Computed values

Task: estimate the PBEsol result for EuAgSeF [P4/nmm, tetragonal].
Answer: total magnetic moment per atom 1.7 μ_B/atom

Q: What does HSE06 give for NaGaO₂ [R3̄m, rhombohedral]?
A: The atomic volume is 10 Å3/atom.
Experiment gives NaGaO2 (Pna21) a volume of 13.12 Å³/atom (diffraction).

Task: estimate the r2SCAN+D3(BJ) result for SiH₃I [Pmn2₁, orthorhombic] (with the lattice vectors of SiH₃Br).
Answer: lowest zone-centre optic mode frequency (negative when imaginary) 40.34 cm⁻¹

Task: estimate the LDA result for BaSrO₄ [Pmmm, orthorhombic] (superlattice period 1 + 1).
Answer: static dielectric constant κ 11

Task: estimate the optB88-vdW result for Ga2GeS [I-42d].
Answer: calculated band gap Eg 0.6 eV

Task: estimate the HISS result for Co3N [P6322] (-1.5% biaxial strain in the (11-20) plane) (remark: doubtful: the cell isn't fully relaxed).
Answer: total magnetic moment per atom 1.7 μ_B/atom

Q: What does LDA give for CdBi2SiN4 [I-42m] (at 10 GPa)?
A: The calculated band gap Eg is 0.0 eV.

Q: What does r2SCAN+D3(BJ) give for Zr₃S₄Te₂ [P3m1, trigonal] (-2% isotropic strain within the (0001) plane)?
A: The lattice strain Δd/d0 of the (0001) planes is 0.897 %.